Simulation summary

GGA-PBEsol run on NiIr7 in No. 139 finished: lowest zone-center optical phonon frequency (negative if imaginary) = 105.5 1/cm
r²SCAN run on DyCu2Ga2 in No. 139, on the lattice of DyCu2Si2 finished: max. atomic spin moment ms = 4.799 μ_B
r²SCAN run on VCoSi in No. 62, +2% biaxial strain in the (010) plane finished: maximum distance from Si to its first-shell neighbors = 2.534 Å, strain component in the direction normal to (010) = -2.164 %
r²SCAN run on RbLi3S2 in C2/m finished: average volume per atom = 20.6 Å3/atom
rVV10+U run on LaMnSbO6 in P312 finished: total magnetic moment per atom = 0.33 Bohr magnetons per atom
MACE-MPA-0 (machine-learned potential) run on CuPt4Ag3 in P3m1 finished: elastic stiffness c44 = 26.73 GPa, ν_VRH = 0.374, longitudinal wave velocity of the polycrystalline aggregate = 3.681 km/s, transverse wave speed cT in a polycrystalline solid = 1.652 km/s, θD from elastic constants = 220.0 K
GGA-PBEsol run on thiogallate-type CdAl2Se4, +1.6% biaxial strain in the (001) plane, other dimensions held finished: energy difference ΔE with respect to the unstrained lattice = 2.772 meV/atom, mean in-plane stress σ∥ (positive = tensile) = 1.158 GPa
HSE run on La4Ni3PtO10 in P-1, -1% biaxial strain in the (001) plane finished: average volume per atom = 13.0 Å3/atom
GGA-PBEsol run on Na2TlPSe4 in I-42m (remark: doubtful: the cell is unstable against strain in DFT) finished: elastic stiffness c11 = 43.48 GPa, elastic stiffness c12 = 17.38 GPa, elastic stiffness c13 = 13.79 GPa, elastic stiffness c33 = 27.85 GPa, elastic stiffness c44 = 0.83 GPa
GGA-PBEsol run on BaAgF6 in No. 12 finished: calculated VBM–CBM gap = 0.00 eV
HSE run on CaLiP in No. 194 finished: calculated lowest direct bandgap = 2.340 eV
SevenNet-l3i5 (machine-learned potential) run on TiAl3-type TaPd3, +2.4% uniaxial strain along [100] finished: average volume per atom = 15.7 Å3/atom; vs experimental value: unstrained TaPd3 (I4/mmm): volume 15.01 Å³/atom (diffraction)
MACE-MPA-0+D3(BJ) (machine-learned potential) run on Cu2ZnIn2S5 in No. 8 finished: average volume per atom = 20.8 Å3/atom
MVS run on K2HgSiTe4 in No. 121, -0.75% uniaxial strain along [001] (remark: doubtful) finished: hole effective mass mh* harmonically averaged over directions = 0.860 m_e
PET-OMAD-S (machine-learned potential) run on BaAg2SnSe2Te2 in Fmm2 finished: lowest zone-center optical phonon frequency (negative if imaginary) = -44.36 1/cm
r²SCAN run on MgZn5Se4Te2 in No. 157 finished: me* = 0.15 m_e
HSE run on Ti2NiLi5 in No. 139, on the lattice of Ti2NiZn5 finished: calculated VBM–CBM gap = 0.00 eV
rVV10 run on Ti2SiBiTe2 in P-4m2 finished: K0 = 77 GPa
GGA-PBEsol run on WMoCo8Al2 in No. 156 finished: elastic stiffness c13 = 159.6 GPa, elastic stiffness c33 = 431.5 GPa, elastic stiffness c44 = 65.03 GPa, max. atomic spin moment ms = 0.545 μ_B, ν_VRH = 0.326, longitudinal wave velocity of the polycrystalline aggregate = 6.287 km/s
GGA-PBEsol run on LiNbCl6 in No. 148 (remark: doubtful) finished: ν_VRH = 0.203, longitudinal wave velocity of the polycrystalline aggregate = 3.172 km/s, θD from elastic constants = 223.2 K
HSE run on Sr4Ag6AlGa in No. 42 finished: average DOS within approximately ±0.4 eV of the Fermi level = 0.485 states/eV per atom
EAM (force field) run on CoAg in No. 129 finished: K0 = 135 GPa
GGA-PBEsol run on Nb2Sn3SSe9 in No. 156 finished: calculated VBM–CBM gap = 0.00 eV
optB88-vdW run on Ta6WSi in No. 200 finished: average volume per atom = 17.4 Å3/atom
HSE12 run on PtGeTe in Pca21 finished: calculated lowest direct bandgap = 0.964 eV, hole effective mass mh* harmonically averaged over directions = 0.200 m_e
r²SCAN run on WAs in No. 62, +1% biaxial strain in the (001) plane finished: cell length a = 6.169 Å, lattice parameter b = 3.429 Å, lattice constant c = 6.243 Å, crystallographic density Dx = 13.01 g cm⁻³, mean nearest-neighbour distance = 2.557 Å, shortest center-to-vertex distance in the W coordination polyhedron = 2.557 Å
HSE run on BeHgZn8Se6Te4 in No. 5 finished: average Be-site bond length (4 nearest neighbors) = 2.355 Å
LDA run on Pt5Pd3 in No. 166 finished: average DOS within approximately ±0.2 eV of the Fermi level = 1.918 states/eV per atom
r²SCAN run on Cu2MnSiSe4 in Pmn21 finished: total magnetic moment per atom = 0.62 Bohr magnetons per atom
GGA-PBEsol run on KAgCl3 in No. 15 (remark: without LO-TO splitting) finished: ω_max(Γ) = 326 1/cm
GGA-PBEsol run on Ag3AuHg2O8 in No. 2 (remark: doubtful: two programs disagree under PBEsol) finished: calculated VBM–CBM gap = 0.73 eV
MACE-MPA-0 (machine-learned potential) run on SbGaO3 in No. 221 finished: lowest zone-center optical phonon frequency (negative if imaginary) = -260.6 1/cm